DFT results

With DFT-r2SCAN, we obtain for a nanosheet of Sn2Sc2S5 (on the lattice of Sc2Ge2S5) an E_vac − EF of 5.88 eV.
With DFT-PBE, we obtain for NaMgSb (space group P4/nmm) (-1.2% biaxial strain in the (001) plane) a calculated VBM–CBM gap of 0.99 eV.
With HSE06@PBE, we obtain for ZnSiN2 (space group P3m1) (+1.6% uniaxial strain along [1-100]) a calculated minimum direct band gap of 2.119 eV.
Calculations on ZnSn5O6 (space group Pmm2) with PBE+D3(BJ) yield an atomic volume of 17.4 A^3/atom.
Calculations on rhombohedral Sb (space group R-3m) with DFT-PBE yield an atomic volume of 31.8 A^3/atom. In experiments on it, the volume is 30.21 Å³/atom (299 K, diffraction).
With SevenNet-0 (machine-learned potential), we obtain for ordered Sc0.6In0.2Al0.2N (space group R3m) an atomic volume of 11.1 A^3/atom.
Calculations on Ir4ScSr (space group F-43m) (+1.5% biaxial strain in the (001) plane) with DFT-PBE yield an electronic density of states near the Fermi level (within about 0.2 eV) of 0.863 states/eV per atom.
With SevenNet-0 (machine-learned potential), we obtain for TaVO4 (space group Pmn21) (remark: without LO-TO splitting) a highest-frequency Γ mode without LO–TO splitting of 760 cm⁻¹.
Calculations on AgNaO (space group R3m) with DFT-r2SCAN (remark: doubtful: it relaxed to a cell whose proportions differ from the given one's by over 8%) yield a heat of formation of -0.63 eV per atom.
With DFT-PBEsol, we obtain for Zr8C3N5 (space group C2/m) (C2/m order with 54% unlike pairs) an atomic volume of 12.2 A^3/atom.
Calculations on ReSTe (space group R3m) (on the lattice of WSTe) with PBE+D3(BJ) yield a mean nearest-neighbour distance of 2.511 Å and an average Re-site bond length (3 nearest neighbors) of 2.359 Å.
Calculations on Bi2Th (space group P4/nmm) (at 2 GPa) with r2SCAN+SOC yield an electronic density of states near the Fermi level (within about 0.2 eV) of 0.395 states/eV per atom.
With DFT-r2SCAN, we obtain for HfTa2C2Si (space group P-3m1) (at 5 GPa) an electronic density of states near the Fermi level (within about 0.2 eV) of 0.543 states/eV per atom.
Calculations on In2CO (space group R-3m) with DFT-PBE yield an electronic density of states near the Fermi level (within about 0.2 eV) of 0.200 states/eV per atom and an average vF of 4.829 10⁵ m/s.
With DFT-PBEsol, we obtain for YAlO3 (space group P3m1) (at 10 GPa) an atomic volume of 10.8 A^3/atom. Experiment gives YAlO3 (P63/mmc) at ambient pressure a volume of 12.34 Å³/atom (diffraction).
With rev-vdW-DF2, we obtain for ScInN2 (space group R-3m) a heat of formation of -0.95 eV per atom.
Calculations on ordered KTa0.5Nb0.5O3 (space group Pm) with DFT-PBE yield a calculated minimum direct band gap of 2.254 eV.
Calculations on WCo7 (space group P4/mmm) with DFT-r2SCAN (remark: doubtful: it includes the strain energy of another functional's geometry) yield a heat of formation of 0.10 eV per atom.
Calculations on CaSr2F6 (space group Immm) with DFT-PBEsol yield a static k value of 7.9.
With SevenNet-l3i5 (machine-learned potential), we obtain for La2RuVO6 (space group P4/mmm) (at 5 GPa) an atomic volume of 12.2 A^3/atom.
Calculations on NbZr4HfN6 (space group Cm) with PET-MAD-S 1.6 (machine-learned potential) yield a heat of formation of -1.83 eV per atom.
With PW91, we obtain for CoZnO2 (space group R-3m) (started as R-3m) (remark: not the ground state) a magnetization M of 0.75 μ_B/atom.
Calculations on PtCo2Fe (space group Cm) (-0.75% uniaxial strain along [001]) with DFT-PBE yield an atomic volume of 12.5 A^3/atom.
With DFT-PBE, we obtain for ordered Sn0.25Si0.25Ge0.5 (space group R3m) a total energy with respect to the P3m1 configuration with 33% unlike-atom pairs of 0.673 meV atom⁻¹.